Calculated properties

Q: What does DFT (LDA) give for Ga₂STe₂ in R3m, no. 160 (remark: without LO-TO splitting)?
A: The highest zone-center phonon frequency is 273 cm⁻¹.

Task: estimate the DFT-PBEsol result for AlLa₂O₆Sc in R-3, no. 148 (remark: without LO-TO splitting).
Answer: highest zone-center phonon frequency 720 cm⁻¹

Task: estimate the MACE-MPA-0 (machine-learned potential) result for GeNiW in P4/nmm, no. 129 (remark: without LO-TO splitting).
Answer: highest zone-center phonon frequency 308 cm⁻¹

Task: estimate the DFT-PBE result for tetragonal O₂Zr (+3.6% biaxial strain in the (001) plane) (remark: without LO-TO splitting).
Answer: highest zone-center phonon frequency 593 cm⁻¹
Measurements on unstrained O2Zr (tetragonal, P42/nmc) find a highest zone-centre phonon of 648 cm⁻¹ (powder, Raman spectroscopy).

Task: estimate the DFT (r2SCAN) result for α-GeTe in R3m (remark: without LO-TO splitting).
Answer: highest zone-center phonon frequency 157 cm⁻¹
In experiments on it, the highest zone-centre phonon is 140 cm⁻¹ (rhombohedral, A1 mode, Raman).

Q: What does PET-OMAD-S (machine-learned potential) give for Si₉Sn in I-4m2, no. 119 (remark: without LO-TO splitting)?
A: The highest zone-center phonon frequency is 489 cm⁻¹.

Q: What does GFN1-xTB (tight binding) give for rutile TiO2 in P42/mnm (-2% biaxial strain in the (001) plane) (remark: without LO-TO splitting)?
A: The highest zone-center phonon frequency is 712 cm⁻¹.
Experiment gives unstrained TiO2 (rutile, P42/mnm) a highest zone-centre phonon of 826 cm⁻¹ (Raman-active B2g mode).

Q: What does DFT (LDA) give for AsIn₃P₂ in P3m1, no. 156 (remark: without LO-TO splitting)?
A: The highest zone-center phonon frequency is 328 cm⁻¹.

Task: estimate the PET-MAD-S 1.6+D3(BJ) (machine-learned potential) result for SSeTe₂Zn₄ in Amm2, no. 38 (remark: without LO-TO splitting).
Answer: highest zone-center phonon frequency 279 cm⁻¹

Task: estimate the DFT-PBE result for SSeZn₂ in P3m1, no. 156 (remark: without LO-TO splitting).
Answer: highest zone-center phonon frequency 285 cm⁻¹

Task: estimate the DFT-PBE result for H₄Li₃Na in Pmmm, no. 47 (-0.75% biaxial strain in the (100) plane) (remark: without LO-TO splitting).
Answer: highest zone-center phonon frequency 1154 cm⁻¹

Task: estimate the PET-OMat-S (machine-learned potential) result for AgScS2 in R3m (remark: without LO-TO splitting).
Answer: highest zone-center phonon frequency 353 cm⁻¹

Q: What does DFT (r2SCAN) give for HfO₂ in P4₂/mnm, no. 136 (on the lattice of VO2) (remark: without LO-TO splitting)?
A: The highest zone-center phonon frequency is 1130 cm⁻¹.
In experiments on unstrained HfO2 (monoclinic, P21/c), the highest zone-centre phonon is 774 cm⁻¹ (highest Raman-active mode, Raman spectroscopy).

Q: What does DFT-PBEsol give for AsBInSb in Pmm2, no. 25 (remark: without LO-TO splitting)?
A: The highest zone-center phonon frequency is 625 cm⁻¹.

Q: What does SevenNet-0 (machine-learned potential) give for Ag₄Bi₂Na in R-3m, no. 166 (remark: without LO-TO splitting)?
A: The highest zone-center phonon frequency is 131 cm⁻¹.

Q: What does DFT-PBE give for CdHgTe₂ in P3m1, no. 156 (remark: without LO-TO splitting)?
A: The highest zone-center phonon frequency is 132 cm⁻¹.